Computed values

| compound | space group | case | method | remark | result | measured |
|---|---|---|---|---|---|---|
| MnRh | Pm-3m | +2% biaxial strain in the (001) plane | revPBE | - | density of states N(E) averaged over approximately EF ± 0.2 eV 0.879 states/eV per atom; spin polarization near EF 79.33 %; largest local magnetic moment (spin contribution) 3.484 Bohr magnetons; E_strain 7.997 meV per atom; mean in-plane stress σ∥ (positive = tensile) 4.328 GPa | unstrained MnRh (tetragonal CuAu (L1_0) type, P4/mmm): ordered moment 2.3 μB (for Mn, 77 K, neutron diffraction) |
| ordered AlAs0.8Sb0.2 | I-4m2 | +1% equibiaxial strain in (001) | PBEsol | - | a 4.132 angstrom; unit-cell parameter c 28.52 angstrom; theoretical density 3.795 g/cm^3; mean nearest-neighbor separation 2.497 angstrom; shortest Al–X distance (X in the first shell) 2.482 angstrom; maximum first-shell bond length around aluminum 2.623 angstrom | - |
| Al3P2As | P3m1 | +1.5% equibiaxial strain in (10-10) | r2SCAN | - | theoretical E_gap 1.51 eV | - |
| Sn3Se2 | P21/m | - | HSE06 | - | theoretical E_gap 0.00 eV | - |
| BaSc2TiO6 | R32 | - | PBE+U+D3(BJ)-ATM | - | lowest optical-branch frequency at the BZ center (negative for an imaginary mode) -272.4 cm⁻¹ | - |
| Al4Te2SeS | P3m1 | - | PBE+D3(BJ) | - | bulk modulus 29 GPa | - |
| NiCdGa4Bi4 | C222 | under 4.5 GPa pressure | PBE | - | density of states N(E) averaged over approximately EF ± 0.2 eV 0.466 states/eV per atom | - |
| ZrSiO4 (zirconium(IV) silicate) | Fmmm | - | PBE | - | theoretical E_gap 4.14 eV | ZrSiO4 (I41/amd): band gap 7.1 eV (estimate from synchrotron-excited luminescence spectra) |
| Pb2ZnS2Se | P3m1 | - | PET-MAD-S 1.6 (machine-learned potential) | without LO-TO splitting | highest phonon wavenumber at q = 0 (without LO–TO splitting) 253 cm⁻¹ | - |
| In2PF | P4/nmm | - | SevenNet-l3i5 (machine-learned potential) | without LO-TO splitting | highest phonon wavenumber at q = 0 (without LO–TO splitting) 238 cm⁻¹ | - |
| CoCu | Pm-3m | - | MEAM (force field) | - | VRH shear modulus G 42.04 GPa; isotropic Young's modulus in the Voigt–Reuss–Hill (VRH) scheme 115.7 GPa; energy per atom referenced to the P2/m structure 152.4 meV per atom; Poisson's ratio (Hill) 0.376 | - |
| θ-aluminum(III) oxide | C2/m | - | optB88-vdW | - | directionally averaged hole effective mass (harmonic mean) 3.972 m_0 | - |
| Ga3As2Sb | P2/m | - | MACE-MPA-0 (machine-learned potential) | - | mean atomic volume 20.6 A^3/atom | - |
| SrLaCuO4 | Cmmm | -1.6% equibiaxial strain in (001) | PBEsol | - | density of states N(E) averaged over approximately EF ± 0.4 eV 0.245 states/eV per atom; E_strain 5.357 meV per atom | - |
| delta-TaN | Fm-3m | - | PET-OMat-S (machine-learned potential) | - | mean atomic volume 10.8 A^3/atom | TaN (P6/mmm): volume 11.31 Å³/atom (diffraction) |
| Hf3CN2 | C2/m | -3% equibiaxial strain in (001) | r2SCAN | - | maximum first-shell bond length around hafnium 2.320 angstrom; (001) out-of-plane strain 1.520 % | - |
| B2O3 (diboron trioxide) | R-3c | +1% equibiaxial strain in (0001) | r2SCAN+rVV10 | - | E_strain 1.788 meV per atom; mean in-plane stress σ∥ (positive = tensile) 3.579 GPa | - |
| GeSi5 | P3m1 | uniaxial strain ε = +1% along [0001] | GFN1-xTB (tight binding) | - | electron effective mass 0.32 m_0 | - |
| ordered Cd0.5Zn0.5S | R3m | - | LDA | - | relative energy E_rel (reference: P-4m2 ordering) 13.44 meV per atom | - |
| LaMnZn2 | P4/mmm | - | PBEsol | - | mean atomic volume 18.4 A^3/atom | - |
| La2ScAlO6 | P4/mmm | under 1.5 GPa pressure | PBEsol | - | mean atomic volume 11.8 A^3/atom | - |
| Sr2HfNbO6 | P4/mmm | - | LDA | - | E_form -3.67 eV atom⁻¹ | - |
| elpasolite Rb2KScF6 | Fm-3m | - | PBEsol | doubtful | directionally averaged hole effective mass (harmonic mean) 5.616 m_0 | - |
| ordered Mg0.5Zn0.5O | R-3m | +2% equibiaxial strain in (0001) | CHGNet 0.3.0 (machine-learned potential) | - | E_strain 6.687 meV per atom; mean in-plane stress σ∥ (positive = tensile) 5.117 GPa | - |